compound & symmetry & theory & atomic volume [Å³ per atom] & experiment \\
\hline
Na2CaBr4 & No. 227 & GGA-PBE & 33.6 & - \\
cadmium telluride (CdTe) & No. 136 & r2SCAN+rVV10 & 36.4 & CdTe (F-43m): volume = 34.01 Å³/atom (diffraction) \\
TmAu3 & No. 12 & GGA-PBE & 19.7 & TmAu3 (Pmmn): volume = 18.83 Å³/atom (diffraction) \\
V2Co3IrGa2 & No. 115 & GGA-PBE & 12.6 & - \\
Cr2Fe3Ge2 & R3m & r²SCAN & 13.3 & - \\
KIrGe4 & No. 140 & r²SCAN & 23.5 & - \\
Dy2ReOsB4 & No. 31 & GGA-PBE & 12.6 & - \\
MnFeRhCl6 & No. 34 & r2SCAN+rVV10 & 20.7 & - \\
FePd2Au & No. 123 & r²SCAN & 15.1 & - \\
AlB2O4F & No. 8 & r²SCAN & 8.5 & - \\
AgAu3S2 & No. 166 & vdW-DF3-opt2 & 23.1 & - \\
CuTaTe3 & Pnma & r2SCAN+D4 & 26.4 & - \\